Computed values

Ba2Cu3O4Cl2 [I4/mmm] / PBEsol / cell volume per atom: 19.1 A^3/atom [measured: volume 19.10 Å³/atom (diffraction)]
layered hexagonal AlN [P63/mmc], -0.75% biaxial strain in the (10-10) plane / r²SCAN / cell volume per atom: 9.6 A^3/atom [measured: unstrained AlN (P63mc): volume 10.43 Å³/atom (diffraction)]
PtSi2C2Sn [Imm2] / PET-OMat-S (machine-learned potential) / cell volume per atom: 14.4 A^3/atom
YInAlN3 [P3m1] / PBEsol / cell volume per atom: 11.7 A^3/atom
ε-Ag3Sn / PET-OMAD-S (machine-learned potential) / cell volume per atom: 18.1 A^3/atom [measured: volume 18.49 Å³/atom (diffraction)]
ZnSn2GeO4 [Cm], +1.2% biaxial strain in the (100) plane / MACE-MPA-0 (machine-learned potential) / cell volume per atom: 17.4 A^3/atom
Na3ScF2I4 [I4/mmm] / PBE / cell volume per atom: 44.7 A^3/atom
BaInCrF7 [C2/c] / PBE+U / cell volume per atom: 15.5 A^3/atom
alpha-Zr [P63/mmc] / MS2 / cell volume per atom: 23.2 A^3/atom [measured: volume 23.28 Å³/atom (diffraction)]
Pt3Fe [P4/mmm] / PBE / cell volume per atom: 14.9 A^3/atom [measured: Pt3Fe (Pm-3m): volume 14.42 Å³/atom (diffraction)]
ordered Ga1.5Al0.5O3 [R3], +1% biaxial strain in the (0001) plane / PET-OMat-S (machine-learned potential) / cell volume per atom: 9.9 A^3/atom
C49 TiSi2 [Cmcm] / MACE-MPA-0 (machine-learned potential) / cell volume per atom: 14.3 A^3/atom [measured: TiSi2 (Fddd): volume 14.14 Å³/atom (diffraction)]
CoNi3Si4 [Pm], at 8 GPa / GFN1-xTB (tight binding) / cell volume per atom: 12.5 A^3/atom
ordered WS1.75Se0.25 [Pm], -0.8% biaxial strain in the (001) plane / GFN1-xTB (tight binding) / cell volume per atom: 17.0 A^3/atom
Pd3Au3Sn2 [Pmm2], at 4 GPa / PBEsol / cell volume per atom: 16.5 A^3/atom
YSiGeNbO8 [I-4m2] / r²SCAN / cell volume per atom: 11.5 A^3/atom